{"formula": "AgCuAl2", "sg": "Pmm2", "case": "under uniaxial strain of +4.5% in the [001] direction", "xc": "LAK", "theoretical band gap [eV]": 0.0}
{"formula": "Sb2S3", "case": "sheet, +1.6% uniaxial strain along a shortest lattice vector", "xc": "HSE06@PBE", "theoretical band gap [eV]": 1.1}
{"formula": "Bi2FeAlO6", "sg": "R3", "xc": "HSE", "remark": "not the ground state", "theoretical band gap [eV]": 3.1}
{"formula": "CuSbOSe", "sg": "R3m", "case": "at 4 GPa", "xc": "PBE0", "theoretical band gap [eV]": 1.6}
{"formula": "SrSn2As2", "sg": "R-3m", "case": "(0001)-plane biaxial strain: -0.8%", "xc": "HSE06+D3(BJ)", "remark": "doubtful: the step to a band edge, which was taken from another method's bands, may not hold here", "theoretical band gap [eV]": 0.0}
{"formula": "cubic perovskite SrNbO3", "sg": "Pm-3m", "case": "+2.4% biaxial strain in the (001) plane", "xc": "GGA-PBEsol", "theoretical band gap [eV]": 0.0}
{"formula": "ordered Ge0.25Si0.75", "sg": "P3m1", "xc": "PBEsol0", "theoretical band gap [eV]": 1.5}
{"formula": "hexagonal H2CdO2", "case": "(0001)-plane biaxial strain: +1%", "expt.": "H2CdO2 (P-3m1): band gap 4.45 eV (nanostructure, 40 nm, optical absorption)", "xc": "GW (G₀W₀@PBE)", "theoretical band gap [eV]": 3.4}
{"formula": "ordered Sn0.125Ge0.125Si0.75", "sg": "Pm", "xc": "LDA", "theoretical band gap [eV]": 0.2}
{"formula": "w-boron nitride", "case": "under uniaxial strain of +1.2% in the [1-100] direction", "expt.": "unstrained BN (hexagonal, P63/mmc): band gap 5.97 eV (bulk)", "xc": "GLLB-SC", "theoretical band gap [eV]": 7.7}
{"formula": "rock salt tin monosulfide", "expt.": "SnS (alpha-SnS, orthorhombic Pnma): band gap 1.05 eV", "xc": "LDA", "theoretical band gap [eV]": 0.4}
{"formula": "33R-silicon carbide", "case": "under uniaxial strain of -1.6% in the [0001] direction", "expt.": "unstrained SiC (33R, R3m): band gap 3.0 eV (4.2 K)", "xc": "r²SCAN", "theoretical band gap [eV]": 2.3}